Be2Hf [P6/mmm], neutral Hf vacancy, 36-atom cell, Hf-rich
functional: r2SCAN meta-GGA
formation energy: 4.8 eV

MnRh2S4 [I41/amd], Al substituting for Rh, 1 in 8
functional: r2SCAN+rVV10
calculated widest gap near the Fermi level: 0.851 eV
calculated gap between filled and empty levels: 0.851 eV

trigonal potassium fluorogermanate
functional: SevenNet-0 (machine-learned potential)
volume: 15 Å³/atom
experiment: volume 14.13 Å³/atom (diffraction)

ilmenite-type CuVO$_3$ [R-3], silver replacing vanadium, 1 out of 8
functional: DD-PBE0
calculated widest gap near the Fermi level: 0.396 eV
calculated gap between filled and empty levels: 0.000 eV
net spin moment of the cell: 4 μB
largest spin moment on one atom: 0.459 μB